Computed values

Q: What does HSE06 give for rock-salt calcium polonide?
A: The theoretical direct band gap is 2.41 eV.

Task: estimate the HSE06 result for CaYO$_{4}$B [Pnma, No. 62].
Answer: theoretical direct band gap 6.06 eV

Q: What does HSE06 give for ordered CuGaTe$_{1.5}$S$_{0.5}$ [C2, No. 5]?
A: The theoretical direct band gap is 1.45 eV, the crystallographic density D$_{x}$ is 5.61 g/cm³ and the energy relative to the most stable decomposition products is 29 meV atom⁻¹.

Q: What does HSE06 give for ordered Rb$_{0.5}$Na$_{0.5}$TaO$_{3}$ [Fm$\bar{3}$m, No. 225]?
A: The theoretical direct band gap is 3.61 eV.

Q: What does HSE06 give for monoclinic Cu$_{2}$SiS$_{3}$?
A: The theoretical direct band gap is 2.52 eV, the crystallographic density D$_{x}$ is 3.90 g/cm³ and the energy relative to the most stable decomposition products is -28 meV atom⁻¹.
As measured, Cu2SiS3 (Cc) has a band gap of 2.56 eV (powder) and a density of 3.63 g/cm³ (low-temperature).

Q: What does HSE06 give for SZO [Cmcm, No. 63]?
A: The theoretical direct band gap is 5.12 eV, the crystallographic density D$_{x}$ is 5.45 g/cm³ and the energy relative to the most stable decomposition products is 7 meV atom⁻¹.
Measurements on SrZrO3 (Pnma) find a density of 5.48 g/cm³.

Q: What does HSE06 give for CdBe4Te5 [I-4m2]?
A: The theoretical direct band gap is 2.48 eV.

Task: estimate the HSE06 result for Al$_{2}$CS [P$\bar{3}$m1, No. 164].
Answer: theoretical direct band gap 4.04 eV

Q: What does r2SCANh give for BeHg$_{2}$Te$_{3}$ [Cmc2$_{1}$, No. 36]?
A: The theoretical direct band gap is 1.26 eV, the theoretical band gap with SOC is 0.99 eV, the crystallographic density D$_{x}$ is 7.29 g/cm³ and the energy relative to the most stable decomposition products is 17 meV atom⁻¹.

Q: What does HSE06 give for InKSe$_{2}$ [I$\bar{4}$2d, No. 122]?
A: The theoretical direct band gap is 2.21 eV and the theoretical band gap with SOC is 2.18 eV.
In experiments on InKSe2 (C2/c), the optical gap is 2.71 eV (at an unstated temperature, from a Tauc plot of absorption, on a film).

Task: estimate the HSE06 result for HfZnN$_{2}$ [P3m1, No. 156].
Answer: theoretical direct band gap 3.73 eV

Task: estimate the HSE06 result for ScGd$_{3}$O$_{6}$ [Cmc2$_{1}$, No. 36].
Answer: theoretical direct band gap 5.23 eV and theoretical band gap with SOC 5.21 eV

Q: What does HSE06 give for TiV2O4 [C2/m]?
A: The theoretical direct band gap is 1.26 eV.

Q: What does HSE06 give for GaBe$_{2}$CuTe$_{4}$ [I$\bar{4}$2m, No. 121]?
A: The theoretical direct band gap is 2.35 eV, the crystallographic density D$_{x}$ is 5.52 g/cm³ and the energy relative to the most stable decomposition products is 20 meV atom⁻¹.

Task: estimate the HSE06 result for iridarsenite (iridium diarsenide) [P2$_{1}$/c, No. 14].
Answer: theoretical direct band gap 1.58 eV

Task: estimate the HSE06 result for anti-Ruddlesden-Popper Ca4Sb2O [I4/mmm].
Answer: theoretical direct band gap 1.85 eV and theoretical band gap with SOC 1.37 eV

Task: estimate the HSE06 result for ZrTlF$_{5}$ [P2$_{1}$/c, No. 14].
Answer: theoretical direct band gap 5.94 eV and theoretical band gap with SOC 5.64 eV

Task: estimate the HSE06 result for Zn$_{2}$HgSe$_{3}$ [Cc, No. 9].
Answer: theoretical direct band gap 1.44 eV

Task: estimate the HSE06 result for HgAg$_{2}$SiSe$_{2}$S$_{2}$ [C2, No. 5].
Answer: theoretical direct band gap 1.54 eV

Task: estimate the r2SCAN+U result for Ba2GdCu3O6 [P4/mmm].
Answer: theoretical direct band gap 1.42 eV

Task: estimate the HSE06 result for zinc-blende cadmium sulphide [F$\bar{4}$3m, No. 216].
Answer: theoretical direct band gap 2.10 eV, crystallographic density D$_{x}$ 4.70 g/cm³ and energy relative to the most stable decomposition products -429 meV atom⁻¹
Measurements on it find a band gap of 2.4 eV (zincblende, 300 K, direct) and a density of 4.82 g/cm³ (cubic).

Q: What does r2SCAN+rVV10 give for MgCa$_{2}$As$_{2}$ [Cmc2$_{1}$, No. 36]?
A: The theoretical direct band gap is 1.86 eV.

Task: estimate the HSE06 result for ordered MgTe$_{0.5}$Se$_{0.5}$ [R3m, No. 160].
Answer: theoretical direct band gap 2.63 eV and theoretical band gap with SOC 2.34 eV

Q: What does HSE06 give for ScS$_{2}$ [C2/m, No. 12]?
A: The theoretical direct band gap is 2.38 eV.

Q: What does r2SCAN+U give for wolframite-type iron tungstate?
A: The theoretical direct band gap is 1.85 eV.

Task: estimate the HSE06 result for ScTbS$_{3}$ [Pnma, No. 62] (remark: 4f levels left out).
Answer: theoretical direct band gap 2.91 eV

Task: estimate the HSE06 result for double perovskite TaScBa$_{2}$O$_{6}$ [Fm$\bar{3}$m, No. 225].
Answer: theoretical direct band gap 4.67 eV
As measured, it has a band gap of 4.66 eV (powder, diffuse reflectance).

Task: estimate the HSE06 result for Ga$_{2}$MnO$_{2}$F$_{4}$ [P4$_{2}$/mnm, No. 136].
Answer: theoretical direct band gap 3.40 eV

Task: estimate the HSE06 result for lithium orthovanadate [Pmn2$_{1}$, No. 31].
Answer: theoretical direct band gap 5.81 eV
In experiments on it, the optical gap is 3.87 eV (single crystal, UV-visible transmission edge).

Task: estimate the r2SCANh result for Ag$_{2}$CaSiSe$_{4}$ [I222, No. 23].
Answer: theoretical direct band gap 1.55 eV, theoretical band gap with SOC 1.02 eV, crystallographic density D$_{x}$ 5.08 g/cm³ and energy relative to the most stable decomposition products 40 meV atom⁻¹

Task: estimate the HSE06 result for ScGaB$_{2}$O$_{6}$ [R$\bar{3}$, No. 148].
Answer: theoretical direct band gap 6.68 eV, theoretical band gap with SOC 6.51 eV, crystallographic density D$_{x}$ 4.16 g/cm³ and energy relative to the most stable decomposition products 3 meV atom⁻¹

Task: estimate the HSE06 result for hexagonal perovskite Ta$_{4}$Ba$_{5}$O$_{15}$.
Answer: theoretical direct band gap 4.67 eV, crystallographic density D$_{x}$ 7.96 g/cm³ and energy relative to the most stable decomposition products -17 meV atom⁻¹